First-principles data

When CrTe (P63/mmc) is measured, the volume is 21.31 Å³/atom (diffraction).
Q: What does DFT-PBE give for rock-salt CrTe?
A: The cell volume per atom is 23.4 Å³ per atom.

Q: What does DFT-PBE give for antifluorite Cu2Te (pressure: 3 GPa)?
A: The cell volume per atom is 18.9 Å³ per atom.

Q: What does DFT-r2SCAN give for Hg2LiSi2 [P4/mbm]?
A: The cell volume per atom is 19.6 Å³ per atom.

Q: What does PET-OMat-S+D3(BJ) (machine-learned potential) give for Mg8S4Se3Te [P3m1]?
A: The cell volume per atom is 24.8 Å³ per atom.

Measurements on unstrained N4Si3 (P63/m) find a volume of 10.40 Å³/atom (295 K, diffraction).
Q: What does PET-OMat-S (machine-learned potential) give for β-N4Si3 [P6_3/m] (+1.2% uniaxial deformation along [11-20])?
A: The cell volume per atom is 10.7 Å³ per atom.

Q: What does DFT-PBE give for Cs2ZrPAs [Immm]?
A: The cell volume per atom is 41.5 Å³ per atom.

Task: estimate the SevenNet-0 (machine-learned potential) result for CoCu2Mo [Amm2] (+2% uniaxial deformation along [100]).
Answer: cell volume per atom 12.7 Å³ per atom

Task: estimate the DFT-PBEsol result for GeSiTa [P3_212] (-1% (11-20) biaxial strain).
Answer: cell volume per atom 14.8 Å³ per atom

Q: What does PET-OMat-S (machine-learned potential) give for Co3FeMnNi3 [R-3m]?
A: The cell volume per atom is 11.1 Å³ per atom.

Task: estimate the DFT-PBE result for CFeO2Sr [P4/mmm] (AFM, alternating (100) planes).
Answer: cell volume per atom 11.9 Å³ per atom

Task: estimate the DFT-PBEsol result for Na2O4SnZn [C222_1].
Answer: cell volume per atom 15.0 Å³ per atom

Q: What does DFT-PBE give for Au2S3Sn [Imm2]?
A: The cell volume per atom is 25.0 Å³ per atom.

Q: What does DFT-PBEsol give for Pd7AuIn4 [P-6m2] (at 8 GPa)?
A: The cell volume per atom is 15.8 Å³ per atom.

As measured, unstrained Ge (Fd-3m) has a volume of 22.64 Å³/atom (298 K, diffraction).
Q: What does GFN1-xTB (tight binding) give for 4H-Ge [P63/mmc] (-1.5% biaxial strain in the (0001) plane)?
A: The cell volume per atom is 23.9 Å³ per atom.

Task: estimate the PET-MAD-S 1.6+D3(BJ) (machine-learned potential) result for C7Ge [P-43m] (+0.5% (001) biaxial strain).
Answer: cell volume per atom 7.2 Å³ per atom

Task: estimate the DFT-r2SCAN result for GeSc2Se2Te2 [I-4m2].
Answer: cell volume per atom 26.6 Å³ per atom

Task: estimate the WC result for C2O6Sn [C2].
Answer: cell volume per atom 9.8 Å³ per atom

Task: estimate the PBE+D3(BJ) result for S7SeW4 [P3m1] (+2.4% uniaxial deformation along [1-100]).
Answer: cell volume per atom 18.0 Å³ per atom

Task: estimate the DFT-PBEsol result for BrCl3Li4 [C2/m] (+1.2% (010) biaxial strain).
Answer: cell volume per atom 17.4 Å³ per atom

Q: What does DFT-PBE give for AlC3Hf2W2 [P-3m1] (-3% (0001) biaxial strain)?
A: The cell volume per atom is 12.8 Å³ per atom.

Task: estimate the GFN1-xTB (tight binding) result for GeSn [Cm] (+0.5% (001) biaxial strain).
Answer: cell volume per atom 20.7 Å³ per atom

Experimentally, O2Si (C2221) has a volume of 15.08 Å³/atom (diffraction).
Q: What does PET-OMAD-S (machine-learned potential) give for O2Si [C222_1]?
A: The cell volume per atom is 15.3 Å³ per atom.

Task: estimate the DFT-PBEsol result for GeO4Sn [I4_1md].
Answer: cell volume per atom 10.8 Å³ per atom

When WP (Pnma) is measured, the volume is 14.39 Å³/atom (diffraction).
Task: estimate the DFT-PBE result for WP [P-6m2].
Answer: cell volume per atom 14.7 Å³ per atom

Q: What does DFT-r2SCAN give for TaCrAlC [P-3m1] (at 20 GPa)?
A: The cell volume per atom is 11.7 Å³ per atom.

Q: What does CHGNet 0.3.0+D3(BJ) (machine-learned potential) give for Cd2O8SSe [Amm2] (+1.6% (001) biaxial strain)?
A: The cell volume per atom is 13.9 Å³ per atom.

Q: What does DFT-r2SCAN give for YScInN3 [I4mm] (+2% biaxial strain in the (100) plane)?
A: The cell volume per atom is 13.4 Å³ per atom.

Experimentally, ClTl (Pm-3m) has a volume of 29.68 Å³/atom (diffraction).
Q: What does AM05 give for ClTl [Fm-3m]?
A: The cell volume per atom is 33.2 Å³ per atom.

Task: estimate the DFT-PBE result for GeNiPtSi [Pm] (-2.4% (001) biaxial strain).
Answer: cell volume per atom 14.3 Å³ per atom

Task: estimate the DFT-r2SCAN result for MoO6W [P4/mmm] (pressure: 3 GPa).
Answer: cell volume per atom 13.5 Å³ per atom

Measurements on ILaO (P4/nmm) find a volume of 26.12 Å³/atom (diffraction).
Task: estimate the PET-OMat-S (machine-learned potential) result for ILaO [P4/nmm].
Answer: cell volume per atom 28.4 Å³ per atom

Q: What does PBE+D3(BJ) give for MgO7Zn6 [Imm2] (+3% (001) biaxial strain)?
A: The cell volume per atom is 12.2 Å³ per atom.